Computed values

Ga1 Rb1 Te2 (P63/mmc, no. 194)
functional: PBEsol
volume: 31.6 A^3/atom

Ti1 V1 (Pmmn, no. 59)
functional: PBEsol
lowest zone-center optical phonon frequency (negative if imaginary): -66.84 cm⁻¹

Cs2LiInCl6 (P4/mmm), +1.6% biaxial strain in the (001) plane, other dimensions held
functional: PBEsol
calculated bandgap: 1.07 eV

Al3 Ir2 Mn3 (P-6m2, no. 187)
functional: PBE
a: 4.250 angstrom
c: 7.803 angstrom
density ρ: 8.574 g/cm3
⟨d_NN⟩: 2.502 angstrom

Ga1 In1 O4 Zn1 (R3m, no. 160), uniaxial strain ∥ [1-100]: +1.5%
functional: PET-OMat-S (machine-learned potential)
volume: 12.2 A^3/atom

KScNiF6 (Imma)
functional: PBE+U
volume: 16.8 A^3/atom

monoclinic NbTe2
functional: PBE+D3(BJ)
total DOS at the Fermi energy: 0.405 states/eV per atom

Eu1 Mn1 O2 (R-3m, no. 166)
functional: r2SCAN+rVV10
remark: not the ground state
net magnetization: 2.93 μ_B/atom

Co7 Ge6 Ti4 (Im-3m, no. 229), under 4 GPa pressure
functional: MACE-MPA-0 (machine-learned potential)
volume: 12.9 A^3/atom

B2 Mg1 O6 Sr2 (C2/m, no. 12)
functional: PBEsol
a: 9.013 angstrom
b-axis lattice constant: 5.135 angstrom
c: 6.072 angstrom
density ρ: 4.278 g/cm3
⟨d_NN⟩: 1.660 angstrom
cell angle beta (conventional cell): 118.8 degrees
lab value: a = 9.046, b = 5.158, c = 6.103 Å (single crystal, 113 K, single-crystal X-ray diffraction, on the paper's own axes)

Bi2 Ge1 Te4, two-dimensional crystal
functional: PBEsol
remark: doubtful: the gap is so narrow that the bands may be inverted
effective mass of electrons: 0.08 m₀

As2 In3 P1 (I-4m2, no. 119)
functional: PBE
remark: without LO-TO splitting
top zone-centre optical mode: 284 cm⁻¹

Ca1 Co4 Si4 Zr1 (C2/m, no. 12)
functional: PBEsol
a: 10.32 angstrom
b-axis lattice constant: 3.787 angstrom
c: 7.550 angstrom
density ρ: 5.791 g/cm3
⟨d_NN⟩: 2.353 angstrom
cell angle beta (conventional cell): 111.3 degrees

PtNiSi2 (Pmc21)
functional: PBE
volume: 13.8 A^3/atom

ordered GaSe0.5S0.5, two-dimensional crystal
functional: HSE06@PBE
remark: doubtful
E_vac − E_VBM: 6.65 eV

rutile VO2, +2.4% (001) biaxial strain
functional: BLYP
D(E) averaged from about 0.2 eV below to about 0.2 eV above E_F: 0.550 states/eV per atom
spin polarization near E_F: 79.99 %
maximum site-projected spin moment: 0.804 Bohr magnetons

Al2 As5 In5 P2 (R3m, no. 160)
functional: MACE-MPA-0 (machine-learned potential)
remark: without LO-TO splitting
top zone-centre optical mode: 334 cm⁻¹

Sc2YN3 (Immm)
functional: r2SCAN
remark: doubtful
effective mass of electrons: 0.23 m₀

Ag2 O2 Pb1 (C2/c, no. 15), -1.5% (001) biaxial strain
functional: PBE
strain energy per atom: 1.330 meV/atom
direction-averaged in-plane stress σ_ip (positive for tension): -0.626 GPa

ordered Sn0.5Ge0.5O2 (Pmn21, no. 31), uniaxial strain ∥ [100]: +2%
functional: rigid-ion Morse (force field)
volume: 10.7 A^3/atom

HfO2 (P42/nmc)
functional: PBEsol
remark: doubtful: it includes the strain energy of another functional's geometry
formation energy: -3.62 eV per atom
lab value: HfO2 (monoclinic, P21/c): formation enthalpy = -1144.7 kJ/mol (298 K)

K1 Lu1 S1 Te1 (R3m, no. 160), constrained to the KLaSTe lattice
functional: PBE
⟨d_NN⟩: 3.086 angstrom
average distance from the Lu site to its 6 nearest neighbors: 2.993 angstrom

C1 Ge2 Si2 Sn1 (Imm2, no. 44), +1% (001) biaxial strain
functional: PBEsol
calculated bandgap: 0.00 eV

Ge4 La1 Li1 Zn4 (P4mm, no. 99)
functional: PBE
D(E) averaged from about 0.2 eV below to about 0.2 eV above E_F: 0.192 states/eV per atom

N1 Nb1 (P63mc, no. 186)
functional: PBE
K_0: 226 GPa
lab value: N1 Nb1 (hexagonal epsilon-N1 Nb1, P63/mmc): bulk modulus = 373.3 GPa (ceramic, 300 K, ultrasonic interferometry)

Au3 Sn1 (I4/mmm, no. 139)
functional: PBEsol
elastic tensor component C13: 123.6 GPa
elastic tensor component C33: 153.5 GPa
elastic tensor component C44: 18.97 GPa
isotropic Poisson ratio (VRH): 0.467
longitudinal wave speed c_L in a polycrystal: 2.961 km s⁻¹
aggregate shear-wave velocity V_S: 0.742 km s⁻¹

matlockite-type SrFCl (P4/nmm), +1.5% uniaxial strain along [100]
functional: PBEsol
directionally averaged hole effective mass (harmonic mean): 1.489 m₀
strain energy per atom: 0.808 meV/atom
σ_uniaxial (tensile > 0): 1.014 GPa

Ag1 Cu2 F3 (P-3m1, no. 164)
functional: PBE+U
maximum site-projected spin moment: 0.117 Bohr magnetons

h-BN (P63/mmc), at 1.5 GPa
functional: rSCAN
calculated minimum direct band gap: 3.915 eV
lab value: BN (hexagonal (layered), P63/mmc): smallest direct gap = 6.42 eV (film, 300 K, photocurrent excitation spectroscopy)

Cd1 I1 Mg1 P1 (P3m1, no. 156), +0.5% (0001) biaxial strain
functional: PBE+D3(BJ)
remark: without LO-TO splitting
top zone-centre optical mode: 398 cm⁻¹

ordered In0.25Ga0.75S (P3m1, no. 156)
functional: LDA
effective mass of electrons: 0.55 m₀

Hg1 Mg5 O6 (C2/m, no. 12)
functional: PBE
density ρ: 5.470 g/cm3
⟨d_NN⟩: 2.128 angstrom
a: 16.17 angstrom
b-axis lattice constant: 3.086 angstrom
c: 5.381 angstrom
cell angle beta (conventional cell): 109.0 degrees